DFT results

Within DFT (r2SCAN), BeAg2SnS4 (I-42m) (remark: doubtful) is found to have a direction-averaged lattice contribution to the thermal conductivity at room temperature of 1.144 W/(m K), a c-axis κ_lat at room temperature of 0.730 W/(m K) and a direction-averaged lattice contribution to the thermal conductivity at room temperature with every element isotopically pure of 1.153 W/(m K).
Within DFT (r2SCAN), Na2CdSnTe4 (I-4) is found to have a m_e* of 0.29 m_0.
K3NaMoWO8 (P3m1) (+1% uniaxial strain along [11-20]) was studied in SCAN0 (remark: doubtful: the cells may differ in a second way, such as a distortion that only some of them made, so their differences needn't come from the stated change), where its calculated bandgap equals 7.3 eV.
Within DFT (r2SCAN), triclinic CaAlGa3O7 (P1) (+2% strain along the [010] axis, no transverse cell relaxation) is found to have a min. optical phonon freq. at Γ (imag. as negative) of 88.64 1/cm.
monoclinic Cs2CaCd2S4 (C2/m) (+1.2% [100] uniaxial strain) was studied in DFT (PBEsol), where its ε_s equals 12.
Within BLYP, rhombohedral Mg2PtZn3 (R-3m) is found to have a min. optical phonon freq. at Γ (imag. as negative) of 64.11 1/cm.
Within r2SCAN+D3(BJ), hexagonal GeSiC2 (P-6m2) is found to have a calculated minimum direct energy gap of 1.914 eV.
orthorhombic PrInSe2 (Amm2) was studied in HSE12s, where its maximum site-projected spin moment equals 1.932 Bohr magnetons.
Within HISS, hexagonal Cu3Sn (P6_3/mmc) (biaxially strained by +3% in the (11-20) plane) is found to have a density of states within about 0.2 eV of the Fermi energy of 0.180 states/eV per atom, a strain energy E_s of 13.42 meV/atom and a mean in-plane stress σ_∥ (positive = tensile) of 5.250 GPa.
tetragonal potassium tetrabromopalladate(II) (I4/mmm) was studied in MACE-MPA-0 (machine-learned potential), where its max. Γ phonon freq. (computed cell) equals 251.2 1/cm.
orthorhombic Sc4InN5 (Immm) was studied in DFT (PBEsol) (remark: doubtful), where its ε_s equals 47.
Within vdW-DF2, monoclinic Ag2CdGeSe3Te (Cm) (biaxially strained by -0.8% in the (010) plane) is found to have a min. optical phonon freq. at Γ (imag. as negative) of 20.95 1/cm.
Within DFT (PBEsol), orthorhombic C3Si7 (Imm2) is found to have a formation energy per atom of 0.5 eV per atom.
hexagonal InPd (P6_3/mmc) was studied in DFT (r2SCAN), where its min. optical phonon freq. at Γ (imag. as negative) equals 122.1 1/cm.
orthorhombic Ta3NbW2Mo2 (Pmm2) was studied in DFT (PBEsol), where its resistivity ρ at 300 K equals 5 micro-ohm cm.
Within DFT (LDA), pyrochlore lutetium hafnate is found to have a calculated bandgap of 2.5 eV.
Within DFT (r2SCAN), monoclinic mercury(II) molybdate (C2/c) (+0.8% [100] uniaxial strain) is found to have an ε_s of 12.
PNO (I212121) was studied in Hartree-Fock, where its calculated bandgap equals 14.7 eV.
cubic YWF6 (Fm-3m) was studied in OFR2, where its formation energy per atom equals -2.8 eV per atom.
monoclinic HfGe3O8 (P2/m) was studied in hybrid DFT (HSE06), where its calculated bandgap equals 3.4 eV.
trigonal RbTlHfF6 (P312) was studied in PET-MAD-S 1.6 (machine-learned potential), where its average volume per atom equals 21 Å3/atom.
rhombohedral Ba2AuO2Cl (R-3m) (biaxially strained by +1% in the (11-20) plane) was studied in DSH+SOC, where its calculated bandgap equals 5.0 eV.
Experiment gives InN (F-43m) a highest zone-centre phonon of 457 cm⁻¹ (film, Raman scattering). Within DFT (PBEsol), B1 indium nitride (-0.5% [111] uniaxial strain) (remark: without LO-TO splitting) is found to have a highest phonon wavenumber at q = 0 (without LO–TO splitting) of 276 1/cm.
trigonal RhNi2Al3 (P-3m1) was studied in SevenNet-l3i5 (machine-learned potential), where its formation energy per atom equals -0.8 eV per atom.